orthorhombic In (Cmce); PBEsol; bulk modulus K: 39 GPa; vs measured: In (tetragonal, I4/mmm): bulk modulus 41.6 GPa (single crystal, 298 K, Reuss value from single-crystal elastic constants)
AlB2-type YB$_{2}$; PBE; atomic volume: 12 Å³ per atom; vs measured: volume 11.98 Å³/atom (diffraction)
cubic ZrLi (Pm$\bar{3}$m), constrained to the ZrRu lattice; PBE (remark: without LO-TO splitting); ω$_{max}$(Γ): 451 cm^-1
tetragonal ordered Ga$_{0.5}$Al$_{0.5}$N (P4/mmm); LDA; min. optical phonon freq. at Γ (imag. as negative): 238.7 cm^-1
cubic ordered Mg$_{0.75}$Hg$_{0.25}$Se (P$\bar{4}$3m); mBJ; computed band gap E$_{g}$: 2.4 eV
NaI (Fm-3m), at 0.5 GPa; PBE; effective mass of electrons: 0.27 m0
zinc-blende BP, ε_[001] = +1.6%, uniaxial; GW (G0W0@PBE); computed min. direct gap: 4.222 eV; vs measured: BP (F-43m): smallest direct gap 4.25 eV (film, photo- and electroreflectance)
B1 YS; PBEsol (remark: doubtful); EPC constant λ: 0.603
rock-salt NbC (Fm$\bar{3}$m); rev-vdW-DF2; E$_{form}$: -0.6 eV per atom; vs measured: formation enthalpy -0.7198 eV/atom (298 K)
tetragonal Ga$_{2}$AlBN$_{4}$ (P$\bar{4}$2m), +2.25% (001) biaxial strain; rev-vdW-DF2; atomic volume: 10 Å³ per atom
face-centered cubic Pt; r²SCAN; atomic volume: 15 Å³ per atom; vs measured: volume 15.09 Å³/atom (diffraction)
cubic LiRuIn$_{2}$ (Fm$\bar{3}$m); PET-OMAD-S (machine-learned potential); longitudinal wave velocity of the polycrystalline aggregate: 4.374 km/s; shear sound speed (polycrystalline): 2.260 km/s; Debye temperature from elastic wave velocities: 295.3 K